Calculations on MgCu₂GeSe₄ in I-4, #82 with LDA yield a volume of 21.7 Å³/atom. With r2SCAN, we obtain for Al₄BAs₅ in I-4m2, #119 a volume of 21.0 Å³/atom. Calculations on RuCrSb₂ in Pmc2₁, #26 (parallel spin alignment) with PBEsol yield a volume of 18.4 Å³/atom. Calculations on Cs₃TaSe₄ in I-42m, #121 with PBEsol yield a volume of 49.3 Å³/atom. With r2SCAN, we obtain for Nb₂PtPd₃ in Pmm2, #25 (biaxially strained by +1.5% in the (100) plane) a volume of 15.9 Å³/atom. With PBEsol, we obtain for TiWB₂ in Amm2, #38 a volume of 10.1 Å³/atom. With PET-OMAD-S (machine-learned potential), we obtain for CaAg₆Si₂ in P4/mmm, #123 a volume of 17.7 Å³/atom. With mBEEF, we obtain for hexagonal close-packed Ti a volume of 17.1 Å³/atom. When it is measured, the volume is 17.66 Å³/atom (diffraction). Calculations on YSc₃O₆ in R-3, #148 with rSCAN yield a volume of 13.2 Å³/atom. Calculations on UPSe in P4/nmm, #129 with PBEsol yield a volume of 19.7 Å³/atom. In experiments on it, the volume is 21.30 Å³/atom (diffraction). Calculations on Cr2B3 in Cmcm (-0.5% uniaxial strain along [010]) with SevenNet-l3i5 (machine-learned potential) yield a volume of 7.9 Å³/atom. In experiments on unstrained Cr2B3 (Cmcm), the volume is 8.10 Å³/atom (diffraction). With PET-MAD-S 1.6 (machine-learned potential), we obtain for In₂Bi₃Sb in P-6m2, #187 (uniaxial strain ∥ [0001]: -3%) a volume of 29.9 Å³/atom.